DFT results

According to DFT (r2SCAN), Sm3Ga5HfO14 (No. 143) (remark: 4f moments left out) has a net magnetization of 0.00 μB/atom.

At the DFT (r2SCAN) level, KLiSe (No. 129) shows a cell volume per atom of 24.4 Å³/atom. As measured, it has a volume of 24.62 Å³/atom (diffraction).

According to r2SCAN+rVV10, KTl2BiCl6 (No. 148) has a static k value of 12.0.

At the DFT (r2SCAN) level, KLiSeO4 (No. 9) shows a crystallographic density D_x of 2.97 g/cc, an E_hull (compound itself excluded from the hull) of -10 meV atom⁻¹ and a cohesive energy of 3.90 eV per atom.

According to DFT (r2SCAN), Pa3Ir (No. 62) has a cell volume per atom of 23.6 Å³/atom.

At the DFT (r2SCAN) level, NiAs-type NiBi shows a Fermi velocity (RMS average) of 6.91 10⁵ m/s and a plasma frequency anisotropy ω_p,mid/ω_p,min of 1.2.

At the r2SCAN, from the optical spectrum level, B2 AuCd (No. 221) shows a Drude plasma frequency of 9.14 eV.

According to hybrid DFT (HSE06), CsAc2CuSe3S (No. 63) has a computed electronic band gap of 2.13 eV.